Computed values

## Na₄TlRh₃O₈ (R-3m, rhombohedral)
r²SCAN results
atomic volume: 11.4 A^3/atom

## BiAs (Fm-3m)
r2SCAN+rVV10 results
atomic volume: 26.5 A^3/atom

## C₃H₈Cl₄N₂O₂W (P2₁/c, monoclinic)
r2SCAN+rVV10 results
atomic volume: 12.8 A^3/atom
measured: volume = 13.45 Å³/atom (100 K, diffraction)

## EuAt₂·2H₂O (C2/c, monoclinic)
r²SCAN results
atomic volume: 18.3 A^3/atom

## La₂FeRh₃As₄ (P-4m2, tetragonal)
r²SCAN results
atomic volume: 18.6 A^3/atom

## BaRhPtBi₂ (P2₁/m, monoclinic)
r2SCAN+rVV10 results
atomic volume: 25.4 A^3/atom

## BaZnCrF7 (P21/c)
r2SCAN+U results
atomic volume: 13.1 A^3/atom

## Ca₃AlP₃ (P2₁/c, monoclinic)
r²SCAN results
atomic volume: 23.3 A^3/atom

## CsCuNpTe₃ (Cmcm, orthorhombic)
r2SCAN+rVV10 results
atomic volume: 34.5 A^3/atom

## Ca₂Pd₄As₃ (I-4m2, tetragonal)
r²SCAN results
atomic volume: 19.7 A^3/atom

## Ca₃Mg (Cmcm, orthorhombic)
r²SCAN results
atomic volume: 38.1 A^3/atom

## NiZnAl₄ (I4₁/amd, tetragonal)
r²SCAN results
atomic volume: 16.0 A^3/atom